[GFN1-xTB (tight binding)] ordered Sn0.5Ge0.5 (C2/m, no. 12), (010) biaxial strain, ε = +1.5% (remark: without LO-TO splitting): highest optical phonon frequency at Γ = 198 1/cm
[PET-OMat-S (machine-learned potential)] Pt2Cu3 (P6_3/mmc, no. 194) (remark: without LO-TO splitting): highest optical phonon frequency at Γ = 205 1/cm
[DFT (r2SCAN)] germanium monosulfide (R3m, no. 160) (remark: doubtful: it relaxed to a cell whose proportions differ from the given one's by over 8%): volume per atom = 21.1 Å³/atom [experiment: GeS (Pnma): volume 20.48 Å³/atom (diffraction)]
[GFN1-xTB (tight binding)] InAlPAs (R3m, no. 160): volume per atom = 23.6 Å³/atom